Simulation summary

NbIn₂SbO₈ (space group P2, no. 3) by GW (G0W0 from PBE) => calculated band gap 4.03 eV
Ag3InAl2Se6 (space group I212121) by HSE06 hybrid DFT => calculated band gap 1.77 eV
Al₂Ga₂NP₃ (space group Cm, no. 8), -1% (100) biaxial strain by DFT (PBEsol) => calculated band gap 0.18 eV
NiGe (nickel germanide) (space group P2₁3, no. 198) by SCAN => calculated band gap 0.00 eV
CH₈N₄O₄Te (space group P-1, no. 2), +2% (100) biaxial strain by RS-DDH => calculated band gap 6.14 eV
Fe₄BaO₇ (space group P6₃/m, no. 176), uniaxial strain ε = +0.75% along [1-100] by HSE12 (remark: not the ground state) => calculated band gap 3.31 eV
Au₃Cu₅Co₂Fe₂ (space group Cm, no. 8), -1.5% (001) biaxial strain by HSE12s => calculated band gap 0.00 eV
InLaNa₂Se₄ (space group P2/m, no. 10), in the Na₂LaBiSe₄ lattice by r2SCAN meta-GGA => calculated band gap 0.87 eV
InB2Al2P5 (space group C2221) by optPBE-vdW => calculated band gap 0.67 eV
rhombohedral MoLu₆O₁₂ by LAK => calculated band gap 2.28 eV
HgKH₃ (space group Pm-3m, no. 221) by HSE06 hybrid DFT => calculated band gap 0.00 eV
ordered In₀.₅Ga₀.₅Se (space group Imma, no. 74) by HSE06 hybrid DFT => calculated band gap 0.00 eV
Al₂GeS (space group I-42d, no. 122), at 4 gigapascals by HSE06 hybrid DFT => calculated band gap 1.68 eV
NiPt₂Co₂Fe₅ (space group P4mm, no. 99) by r2SCAN meta-GGA => calculated band gap 0.00 eV
Al₄Cu₇CoMn₄ (space group P-43m, no. 215) by TM => calculated band gap 0.00 eV
TaLu₂LaO₇ (space group Cmcm, no. 63), (001) in-plane biaxial strain of +1.5%, no out-of-plane cell relaxation by r2SCAN meta-GGA => calculated band gap 3.96 eV
Al₄Co₄NbTaTi₂ (space group Cm, no. 8), +1.5% (001) biaxial strain by mBEEF => calculated band gap 0.00 eV
Ta5Ag (space group C2/m) by HISS => calculated band gap 0.00 eV
NbAgRb₂O₄ (space group I-42m, no. 121) by HSE06 hybrid DFT => calculated band gap 3.31 eV
Ni₄CoFe₅ (space group Cmmm, no. 65) by DFT (PBEsol) => calculated band gap 0.00 eV
O (oxygen) (space group I4/mmm, no. 139), at 6 gigapascals by HSE12 => calculated band gap 0.00 eV
CdGeTeO₆ (space group P-31m, no. 162), (0001) in-plane biaxial strain of -1.5%, no out-of-plane cell relaxation by rev-vdW-DF2 => calculated band gap 0.00 eV
B20 ruthenium monosilicide, (111) in-plane biaxial strain of +1.5%, no out-of-plane cell relaxation by HSE06 hybrid DFT => calculated band gap 0.73 eV; vs measured: unstrained RuSi (P213): band gap 0.26 eV (electrical transport)
Ca₃AsBrCl₂ (space group P4/mmm, no. 123) by HSE06 hybrid DFT => calculated band gap 2.64 eV